First-principles data

formula  symmetry  functional  remark  ω_max(Γ) [cm⁻¹]  expt.
CrN  P-62m  r2SCAN  without LO-TO splitting  713  CrN (Fm-3m): highest zone-centre phonon 403 cm⁻¹ (film, 300 K, far-infrared ellipsometry)
LuAlSn  P-6m2  PBEsol  without LO-TO splitting  248  -